Simulation summary

At the RPBE//rev-vdW-DF2 level, molybdenum(V) fluoride [C2/m] (remark: has imaginary modes; open d shells are described poorly without a U; only collinear orders in a small cell were searched) shows a net magnetisation per formula unit of 0.00 Bohr magnetons and a maximum atomic magnetic moment μ_max of 0.74 Bohr magnetons.
At the RPBE//rev-vdW-DF2 level, Ti7O13 [P-1] (remark: has imaginary modes; open d shells are described poorly without a U; a lower electronic state may exist; only collinear orders in a small cell were searched) shows a net magnetisation per formula unit of 1.15 Bohr magnetons and a maximum atomic magnetic moment μ_max of 0.30 Bohr magnetons.
According to r2SCAN+rVV10//rev-vdW-DF2, vanadium trifluoride [R-3c] (remark: open d shells are described poorly without a U; only collinear orders in a small cell were searched) has a net magnetisation per formula unit of 2 Bohr magnetons and a maximum atomic magnetic moment μ_max of 1.84 Bohr magnetons.
According to optB88-vdW//rev-vdW-DF2, Magnéli phase Ti6O11 (remark: has imaginary modes; open d shells are described poorly without a U; only collinear orders in a small cell were searched) has a net magnetisation per formula unit of 0.82 Bohr magnetons and a maximum atomic magnetic moment μ_max of 0.26 Bohr magnetons.
According to RPBE//rev-vdW-DF2, cobalt monoxide [R3m] (remark: has imaginary modes; open d shells are described poorly without a U; only collinear orders in a small cell were searched) has a net magnetisation per formula unit of 0.00 Bohr magnetons and a maximum atomic magnetic moment μ_max of 2.23 Bohr magnetons. As measured, CoO (NaCl type, Fm-3m) has an ordered moment of 3.8 μB (for Co, extrapolated to 0 K).
According to optB88-vdW//rev-vdW-DF2, PdF3 [R-3c] (remark: open d shells are described poorly without a U; only collinear orders in a small cell were searched) has a net magnetisation per formula unit of 0.73 Bohr magnetons and a maximum atomic magnetic moment μ_max of 0.51 Bohr magnetons. In the lab, PdF3 (R-3) shows an ordered moment of 1.75 μB (powder, for Pd, neutron diffraction).
At the rev-vdW-DF2 level, VO3 [C2/m] (remark: has imaginary modes; open d shells are described poorly without a U; only collinear orders in a small cell were searched) shows a net magnetisation per formula unit of 0.49 Bohr magnetons and a maximum atomic magnetic moment μ_max of 0.96 Bohr magnetons.
At the r2SCAN+rVV10//rev-vdW-DF2 level, Co3Si [P6_3/mmc] (remark: only collinear orders in a small cell were searched) shows a net magnetisation per formula unit of 3.88 Bohr magnetons and a maximum atomic magnetic moment μ_max of 1.33 Bohr magnetons.
At the r2SCAN+rVV10//rev-vdW-DF2 level, Nb3Cl8 [P-3m1] (remark: open d shells are described poorly without a U; only collinear orders in a small cell were searched) shows a net magnetisation per formula unit of 0.00 Bohr magnetons and a maximum atomic magnetic moment μ_max of 0.25 Bohr magnetons.
At the rev-vdW-DF2 level, vanadium(IV) fluoride [P2_1/c] (remark: has imaginary modes; open d shells are described poorly without a U; only collinear orders in a small cell were searched) shows a net magnetisation per formula unit of 0.00 Bohr magnetons and a maximum atomic magnetic moment μ_max of 0.89 Bohr magnetons.
At the optB88-vdW//rev-vdW-DF2 level, tungsten(V) chloride [C2/m] (remark: open d shells are described poorly without a U; only collinear orders in a small cell were searched) shows a net magnetisation per formula unit of 0.66 Bohr magnetons and a maximum atomic magnetic moment μ_max of 0.69 Bohr magnetons.